Calculated properties

CaPb2I6 in R-3m by r2SCAN+rVV10 -> shear modulus 7.2 GPa, Young's modulus 18.4 GPa, ν 0.28, density 5.37 g cm⁻³, incompressibility K 13.9 GPa, elastic anisotropy index Aᵁ 0.76
Sc₅Se₈ in C2/m, monoclinic by r2SCAN+rVV10 -> shear modulus 23.3 GPa, Young's modulus 60.3 GPa, ν 0.30, density 4.47 g cm⁻³, incompressibility K 49.2 GPa, elastic anisotropy index Aᵁ 0.22
MgRhCuZn in Pmmm by r²SCAN -> shear modulus 60.0 GPa, Young's modulus 156 GPa, ν 0.30, density 7.77 g cm⁻³, incompressibility K 132 GPa, elastic anisotropy index Aᵁ 1.6
La₃NiSi₃ in Imm2, orthorhombic by r²SCAN -> shear modulus 33.9 GPa, Young's modulus 87.5 GPa, ν 0.29, density 5.63 g cm⁻³, incompressibility K 70.1 GPa, elastic anisotropy index Aᵁ 0.40
MnCo in Pm3̄m, cubic by r²SCAN -> shear modulus 119 GPa, Young's modulus 300 GPa, ν 0.26, density 8.25 g cm⁻³, incompressibility K 206 GPa, elastic anisotropy index Aᵁ 0.28
SrH2 in P63/mmc by r²SCAN -> shear modulus 26.7 GPa, Young's modulus 65.8 GPa, ν 0.23, density 3.58 g cm⁻³, incompressibility K 38.3 GPa, elastic anisotropy index Aᵁ 0.64 [observed: bulk modulus 42.4 GPa (extrapolated to zero pressure from above about 7 GPa, at room temperature, by x-ray diffraction under compression, on a powder); SrH2 (orthorhombic, Pnma): density 3.26 g/cm³]
TaAl₁₂ in Im3̄, cubic by r²SCAN -> shear modulus 28.1 GPa, Young's modulus 75.8 GPa, ν 0.35, density 3.79 g cm⁻³, incompressibility K 83.4 GPa, elastic anisotropy index Aᵁ 0.28
Zr₄InGaN₂ in P6̄m2, hexagonal by r²SCAN -> shear modulus 94.3 GPa, Young's modulus 234 GPa, ν 0.24, density 7.14 g cm⁻³, incompressibility K 150 GPa, elastic anisotropy index Aᵁ 0.03
NASICON NaSn₂(PO₄)₃ in R3̄c, rhombohedral by r²SCAN -> shear modulus 58.9 GPa, Young's modulus 151 GPa, ν 0.28, density 3.75 g cm⁻³, incompressibility K 111 GPa, elastic anisotropy index Aᵁ 0.31
ScTe2 in Immm by r2SCAN+rVV10 -> shear modulus 28.5 GPa, Young's modulus 72.9 GPa, ν 0.28, density 6.15 g cm⁻³, incompressibility K 54.8 GPa, elastic anisotropy index Aᵁ 2.1
TiVB₄ in Immm, orthorhombic by r²SCAN -> shear modulus 263 GPa, Young's modulus 599 GPa, ν 0.14, density 4.84 g cm⁻³, incompressibility K 274 GPa, elastic anisotropy index Aᵁ 0.14
C₆H₁₄O₂S₂ in P1̄, triclinic by r2SCAN+rVV10 -> shear modulus 6.1 GPa, Young's modulus 16.0 GPa, ν 0.30, density 1.42 g cm⁻³, incompressibility K 12.2 GPa, elastic anisotropy index Aᵁ 5.5
K2Sn2O3 in I213 by r²SCAN -> shear modulus 19.0 GPa, Young's modulus 46.0 GPa, ν 0.21, density 4.13 g cm⁻³, incompressibility K 26.6 GPa, elastic anisotropy index Aᵁ 0.05 [observed: K2Sn2O3 (rhombohedral, R-3m): density 3.98 g/cm³]
Ti₂CoNiPt₂Zn₂ in P4̄m2, tetragonal by r²SCAN -> shear modulus 52.4 GPa, Young's modulus 144 GPa, ν 0.37, density 11.1 g cm⁻³, incompressibility K 187 GPa, elastic anisotropy index Aᵁ 4.5
CaNiRuGa₂ in I4̄m2, tetragonal by r²SCAN -> shear modulus 40.9 GPa, Young's modulus 107 GPa, ν 0.31, density 6.45 g cm⁻³, incompressibility K 91.8 GPa, elastic anisotropy index Aᵁ 0.14
(H₃O)F in Pnma, orthorhombic by r2SCAN+rVV10 -> shear modulus 12.2 GPa, Young's modulus 30.6 GPa, ν 0.26, density 1.74 g cm⁻³, incompressibility K 16.1 GPa, elastic anisotropy index Aᵁ 2.7